First-principles data

When 2H-MoTe2 is calculated with r²SCAN+D4, the volume per atom is 25.9 Å3/atom. In the lab, it shows a volume of 24.96 Å³/atom (diffraction).